First-principles data

Compound & Symmetry & System & experimental value & Theory & Remark & Mean atomic volume [A^3/atom] \\
\hline
LiLaVAs2 & Pmmm & under biaxial strain of +2.4% in the (100) plane & - & PET-OMat-S (machine-learned potential) & - & 20 \\
Al2Mo & Fm-3m & - & - & PET-OMat-S (machine-learned potential) & - & 19 \\
SnGeSi2O8 & Pm & under biaxial strain of -1% in the (001) plane & - & DFT (PBEsol) & - & 9 \\
Ba2Hf2P3I3 & P-6m2 & - & - & PET-MAD-S 1.6 (machine-learned potential) & - & 33 \\
ordered CdTe0.5Se0.5 & Cm & +1.5% uniaxial deformation along [010] & - & PET-MAD-S 1.6 (machine-learned potential) & - & 32 \\
Fe3Sn & Fm-3m & - & Fe3Sn (P63/mmc): volume = 13.98 Å³/atom (diffraction) & DFT (PBE) & - & 14 \\
Sn2Pb7Si & R3m & - & - & MACE-MPA-0 (machine-learned potential) & - & 38 \\
Sn4Ge3Si5 & Cm & under an applied pressure of 4 GPa & - & DFT (PBE) & - & 26 \\
TaNbN2 & Imm2 & - & - & DFT (PBEsol) & - & 11 \\
InGaAsSb & Pmm2 & under biaxial strain of -1.5% in the (001) plane & - & LAK & - & 30 \\
Fe3ZnC & Pm-3m & under biaxial strain of +0.8% in the (001) plane & - & DFT (PBEsol) & - & 10 \\
FeB2 & P6/mmm & +1.2% uniaxial deformation along [0001] & unstrained FeB2 (P6/mmm): volume = 8.12 Å³/atom (diffraction) & CHGNet 0.3.0 (machine-learned potential) & - & 7 \\
Na3GdBr6 & R3 & +0.75% uniaxial deformation along [0001] & - & PET-OMat-S (machine-learned potential) & - & 33 \\
quadruple perovskite SrCu3Ru4O12 & - & - & - & LAK & doubtful & 11 \\
Co3Au2Ag3Sn4 & P2/m & - & - & DFT (PBE) & - & 18 \\
TaWSi2 & P4/mmm & - & - & DFT (PBE) & - & 16 \\
cubic ScN & - & - & volume = 10.94 Å³/atom (diffraction) & optB88-vdW & - & 11 \\
ZnGe2HfO5 & P3m1 & - & - & rev-vdW-DF2 & - & 15 \\
B1 InN & - & - & InN (P63mc): volume = 15.39 Å³/atom (diffraction) & DFT-LDA & - & 12 \\
W3GeSi5 & Fmm2 & at 10 GPa & - & SevenNet-0 (machine-learned potential) & - & 13 \\
TiSn2Se6 & R-3 & under biaxial strain of -1.5% in the (0001) plane & - & vdW-DF2 & - & 28 \\
HfSnO4 & Cmmm & -1.2% uniaxial deformation along [100] & - & DFT (PBEsol) & - & 12 \\
ordered Ge0.75Si0.25 & P3m1 & - & - & rSCAN & - & 22 \\
Na2TaNbO6 & P4/mmm & +2.4% uniaxial deformation along [110] & - & DFT-LDA & - & 12 \\